Calculated properties

crystal & space group & system & theory & remark & magnetic moment per atom [μ_B/atom] & expt. \\
\hline
CaFeNbO6Sr & F-43m & - & AM05 & not the ground state & 0.47 & - \\
FeLi2O2 & P-3m1 & - & PBE & - & 0.80 & - \\
Cr2O4Sr & Pmn21 & - & r²SCAN & - & 0.00 & - \\
CoFe3 & Pm-3m & same cell size and shape as Fe3Pt & revPBE & - & 2.46 & unstrained Fe0.75Co0.25 (alloy, Im-3m): saturation moment per atom = 2.45 μB (magnetization) \\
Ru7Co & Pmmm & +2.4% biaxial strain in the (001) plane & LDA & - & 0.10 & - \\
CoCrFeNi & Pmm2 & - & vdW-DF-cx & - & 0.59 & Fe0.25Co0.25Ni0.25Cr0.25 (alloy, Fm-3m): saturation moment per atom = 0.24 μB (5 K, SQUID magnetometry) \\
Co5Pd3 & P-6m2 & +1% [0001] uniaxial strain & PBE & - & 1.18 & - \\
CoMnNi2 & Pmmm & +1% [001] uniaxial strain & r²SCAN & - & 0.00 & - \\
RuCoNi2 & F-43m & - & PBEsol & - & 0.92 & - \\
CoLa4O8Pd & C2/m & - & PBEsol & - & 0.17 & - \\
Ba3MnIrO6 & R-3c & - & r²SCAN & - & 0.36 & - \\
LaCoIn2 & Cmcm & - & PBE & - & 0.06 & - \\